hybrid DFT (HSE06) predicts that CoNi4Pd (P4/mmm) has a total magnetic moment per atom of 0.97 μB per atom.
DFT (r2SCAN) predicts that the (010) surface plane of MgTiAu4 (Cmmm) (thickness t = 17.2 Å) has a density of states within about 0.2 eV of the Fermi energy of 0.539 states/eV per atom.
DFT (LDA) predicts that Ni6InGaN (F-43m) (remark: doubtful: it includes the strain energy of another functional's geometry) has an enthalpy of formation of -0.26 eV per atom.
hybrid DFT (HSE06) gives the (100) surface plane of AgCu9 (C2/m) (thickness t = 16.2 Å) a density of states within about 0.2 eV of the Fermi energy of 0.197 states/eV per atom.
BEEF-vdW predicts that Hf substituting for Ta in Ta2Mo9 (P-1) (1 in 6) has a density of states within about 0.4 eV of the Fermi energy of 0.527 states/eV per atom.
In experiments on CoPt (P4/mmm), the volume is 13.34 Å³/atom (diffraction). PET-OMat-S (machine-learned potential) predicts that L10 CoPt (P4/mmm) has an average volume per atom of 13.4 Å^3/atom.
optB86b-vdW gives a film with its surfaces parallel to the (111) planes of Fr2WBr6 (with a thickness of about 12 Å, orientation given in the ordered crystal's own axes) an E_vac − E_F of 4.13 eV.
r2SCAN+rVV10 predicts that Sc_Te (3-fold site) in Ga2Te5 (I4/m) (1 in every 20 substituted) has a net μ_spin per cell of 1 μ_B and a maximum site-projected spin moment of 0.298 μ_B.
hybrid DFT (HSE06) gives a rubidium atom occupying a potassium lattice site (site 1 of 2) in potassium barium tin iodide K$_2$BaSnI$_6$ (R3) (1 of 6 replaced) (remark: doubtful: it includes the strain energy of another functional's geometry) an energy of substitution of -0.05 eV.
PET-OMat-S (machine-learned potential) predicts that Bi substituting for Te (site 3 of 6) in Cd4Zn3SeTe6 (R3m) (1 in 18) has an energy of substitution of 1.79 eV.
hybrid DFT (HSE06) gives a sheet of ScInSnF6 (P3) (1 layer) a computed lowest direct band-gap energy E_dir of 5.020 eV.
DFT (r2SCAN) gives V_Au⁰ (10-fold site) in CaPd2Au10 (P-1) (26-atom host supercell, chemical potentials taken from the elemental phases) a defect formation enthalpy ΔH_f of 0.74 eV.
hybrid DFT (HSE06) gives the (100) surface plane of Cs2TlCl5 (I4mm) (thickness t = 7.7 Å) a conduction band minimum below the vacuum level of 4.17 eV.
DFT (r2SCAN) predicts that the (010) surface plane of Bi2AsS2 (C2/m) (thickness t = 8.1 Å) has an E_vac − E_VBM of 5.16 eV.
DFT (LDA) gives the (100) surface plane of ordered Hg0.6Zn0.4Te (Imm2) (thickness t = 8.9 Å) an E_vac − E_VBM of 5.21 eV.
DFT (r2SCAN) predicts that Ca4Co4SiGeN2 (C2/m) has an enthalpy of formation of -0.60 eV per atom.
As measured, Li4Sr3Si2N6 (C2/m) has a = 6.127 Å (single crystal, 200 K, single-crystal X-ray diffraction, on the paper's own axes). DFT (r2SCAN) predicts that Li4Sr3Si2N6 (C2/m) has a unit-cell edge length a of 6.117 angstrom, a b of 9.649 angstrom and a c-axis lattice parameter of 6.193 angstrom.
DFT (r2SCAN) gives Fe_W in WO3 (Pbcn) (1 in every 8 substituted) an energy of substitution of 7.75 eV.
SOGGA predicts that the (100) surface of TaNi7As2 (I4/mmm) (3.7 Å film) has an E_vac − E_F of 4.56 eV.
r2SCAN+rVV10 predicts that V_N⁰ (site 8 of 8) in In2GaAl5N8 (Cm) (32-atom host supercell) (remark: doubtful: the moment doesn't fit the electron count, so bands are partly filled on this k-mesh) has a net μ_spin per cell of 0.556 μ_B and a maximum site-projected spin moment of 0.050 μ_B.
DFT (LDA) gives SrSbO2Cl (Cmcm) a bulk modulus B of 63 GPa.
MS-PBEl gives V_S⁰ in ZrSSe (P2/m) (24-atom host supercell) (remark: doubtful: the moment doesn't fit the electron count, so bands are partly filled on this k-mesh) a net μ_spin per cell of 1.852 μ_B and a maximum site-projected spin moment of 0.233 μ_B.
optB88-vdW gives Rb_i⁰ in RbTaSBr4 (C2) (28-atom host supercell, chemical potentials taken from the elemental phases) (remark: doubtful: it includes the strain energy of another functional's geometry) a defect formation enthalpy ΔH_f of -0.91 eV.
MACE-MPA-0 (machine-learned potential) gives CrFe2Al (F-43m) an average volume per atom of 12.3 Å^3/atom.
DFT (r2SCAN) gives Cu_Au in ZrAu2 (I4/mmm) (1 in every 18 substituted) an energy of substitution of 0.84 eV.
DFT (r2SCAN) gives TaZn7 (Fm-3m) a density of states within about 0.4 eV of the Fermi energy of 0.295 states/eV per atom.
DFT (r2SCAN) gives the (101) surface plane of PtIn2 (I4/mcm) (thickness t = 10.6 Å) an average nearest-neighbor distance ⟨d_NN⟩ of 2.757 angstrom, a slab thickness between the outermost nuclei of 9.364 angstrom and a minimum atomic pair distance r_min of 2.690 angstrom.
hybrid DFT (HSE06) gives V_Zn⁰ (site 1 of 2) in ordered Hg0.5Zn0.5Se (P1) (32-atom host supercell) (remark: doubtful: the run may have ended in a false, metastable or unconverged electronic or spin state) a computed largest eigenvalue gap in the neighborhood of the Fermi level of 0.975 eV and a computed HOMO-LUMO gap of 0.000 eV.
DFT (LDA) predicts that an ultrathin sheet of AuF2 (Cmce) (4-layer slab) has an E_vac − E_F of 6.02 eV.
DFT (r2SCAN) gives the (100) surface plane of CaCu2GeS4 (I-42m) (thickness t = 14.5 Å) a conduction band minimum below the vacuum level of 3.64 eV.
DFT (LDA) predicts that the (110) surface plane of Y2ZnIn (P4/mmm) (thickness t = 12.7 Å) has a density of states within about 0.2 eV of the Fermi energy of 1.005 states/eV per atom.
SCAN+rVV10 gives H4CoO2Br2 (C2/m) (remark: doubtful) a computed largest eigenvalue gap in the neighborhood of the Fermi level of 1.889 eV.